First-principles data

Formula, Symmetry, Theory, Volume per atom [Å³/atom], experiment
antimony selenoiodide, "F-43m, No. 216", r2SCAN+rVV10, 36, SbSeI (Pnma): volume = 31.15 Å³/atom (diffraction)
MgAlBO4, Pnma, HSE06 hybrid DFT, 9, volume = 8.66 Å³/atom (diffraction)
Cs2MgF4, I4/mmm, r2SCAN meta-GGA, 18, -
BaAu2Bi2, Cmmm, DFT (PBE), 29, -
LaTc2P2, "I4/mmm, No. 139", r2SCAN meta-GGA, 18, -
LuCoC2, "Amm2, No. 38", r2SCAN+rVV10, 11, -
RuP2S2, "Cmce, No. 64", r2SCAN meta-GGA, 16, -
AgTaO3, R-3c, r2SCAN meta-GGA, 12, AgTaO3 (R3c): volume = 12.10 Å³/atom (diffraction)
TaOsAl, "P4/nmm, No. 129", r2SCAN meta-GGA, 15, -
pyrite-type cadmium peroxide, -, r2SCAN meta-GGA, 13, -
Li2AgBiSe3, "Cc, No. 9", r2SCAN+rVV10, 23, -
YAlC, "Cmcm, No. 63", r2SCAN+rVV10, 18, -